First-principles data

According to SevenNet-l3i5 (machine-learned potential), TaNbPt (Fmmm, no. 69) (remark: doubtful: it relaxed to a cell whose proportions differ from the given one's by over 8%) has a V/N of 18.2 Å3/atom.

At the r²SCAN level, RaSr2PdO5 (Immm, no. 71) shows a V/N of 15.7 Å3/atom.

According to r²SCAN, Ga2Al2NP3 (Cm, no. 8) has a V/N of 17.5 Å3/atom.

According to SG4, YCuGeS3 (P2_1/m, no. 11) has a V/N of 19.8 Å3/atom.

At the r²SCAN level, W4Cr9 (R-3m, no. 166) shows a V/N of 12.9 Å3/atom.

According to HSE06+D3, carbon tetrabromide (CBr4) (Cmc2_1, no. 36) has a V/N of 34.7 Å3/atom. In experiments on CBr4 (C2/c), the volume is 31.88 Å³/atom (diffraction).

At the r²SCAN level, Be3Zn3S4Te2 (P3m1, no. 156) shows a V/N of 19.7 Å3/atom.

At the PET-OMat-S (machine-learned potential) level, CeFeGe2 (Cmcm, no. 63) shows a V/N of 18.5 Å3/atom.

At the Tersoff (force field) level, silicon (Si) (C2/m, no. 12) shows a V/N of 21.1 Å3/atom. In the lab, Si (Fd-3m) shows a volume of 20.02 Å³/atom (298 K, diffraction).

According to EAM (force field), ordered TiMo0.5W0.5Ag3Al3 (Fmmm, no. 69) (-1.2% uniaxial deformation along [010]) has a V/N of 17.2 Å3/atom.

At the GGA-PBEsol level, Ti3Ni3PtBi4 (Cm, no. 8) shows a V/N of 20.0 Å3/atom.

At the r²SCAN level, Sc2SbS (R-3m, no. 166) shows a V/N of 21.4 Å3/atom.

According to HSE, Al2GeSe (I-42d, no. 122) ((001) plane strained biaxially by -1.6%) has a V/N of 23.3 Å3/atom.

At the SOGGA11 level, Pb2CdSnSe2S2 (Pm) (-0.8% biaxial strain in the (100) plane) shows a V/N of 24.8 Å3/atom.

At the HSE06+D3 level, BClBrI (P2_1/m, no. 11) ((010) plane strained biaxially by +1%) shows a V/N of 37.2 Å3/atom.

According to HSE, Ta3W3Ti2 (Immm, no. 71) (at a pressure of 16 GPa) has a V/N of 15.8 Å3/atom.

According to rVV10, CI3F (Pnma, no. 62) (at a pressure of 4.5 GPa) has a V/N of 25.7 Å3/atom.

According to r²SCAN, BaMgCu2P2 (P-3m1, no. 164) ((10-10) plane strained biaxially by +1.5%) has a V/N of 19.1 Å3/atom.

According to GFN1-xTB (tight binding), ordered Si0.5Sn0.5 (I-4m2, no. 119) has a V/N of 18.9 Å3/atom.

According to PET-OMat-S (machine-learned potential), SbAl3N2P2 (P3m1, no. 156) has a V/N of 16.0 Å3/atom.

At the r²SCAN level, ErFeC2 (Amm2, no. 38) (remark: doubtful) shows a V/N of 12.1 Å3/atom.

According to PET-MAD-S 1.6 (machine-learned potential), AuCu3Sn4 (C2/m, no. 12) ((100) plane strained biaxially by -0.8%) has a V/N of 19.6 Å3/atom.

At the PET-OMat-S+D3(BJ) (machine-learned potential) level, B2Al3AsSb4 (Cm, no. 8) shows a V/N of 23.2 Å3/atom.

According to PET-OMat-S (machine-learned potential), AuCdGa2 (Cmcm, no. 63) has a V/N of 20.2 Å3/atom.